Computed values

ZnCdMgS3 (P1, No. 1), on the lattice of MgCdZnSe3
functional: DFT (PBEsol)
remark: without LO-TO splitting
top zone-centre optical mode: 268 cm⁻¹

VZrSi (P4/nmm, No. 129)
functional: r2SCAN meta-GGA
electronic density of states near the Fermi level (within about 0.2 eV): 0.457 states/eV per atom
unscreened plasma energy averaged over polarisation directions: 3.661 eV
Drude plasma frequency for light polarized in the basal plane: 4.084 eV
ħω_p,c: 2.619 eV
ρ × λ (directional average): 17.00 10⁻¹⁶ Ω m²
ρ_0λ within the basal plane: 13.73 10⁻¹⁶ Ω m²

RhNiCu2 (Pmm2)
functional: DFT-LDA
remark: doubtful
atomic volume: 11.4 Å^3/atom

RhCu2Ir2 (C2/m, No. 12)
functional: HSE06 hybrid DFT
remark: without LO-TO splitting
top zone-centre optical mode: 256 cm⁻¹

3R-GaSe
functional: DFT-LDA
computed bandgap energy: 0.77 eV
measured: band gap = 2.01 eV (295 K, photoluminescence peak)

15R-ZnS
functional: DFT-LDA
remark: doubtful: a label or description may not fit the structure that was computed
computed bandgap energy: 1.97 eV
measured: ZnS (β, zincblende, F-43m): band gap = 3.84 eV

Cd3STe2 (Imm2, No. 44), -1% biaxial strain in the (001) plane
functional: DFT (PBEsol)
atomic volume: 30.6 Å^3/atom

Al6CdZn2W3 (Fmmm, No. 69)
functional: r2SCAN meta-GGA
atomic volume: 15.1 Å^3/atom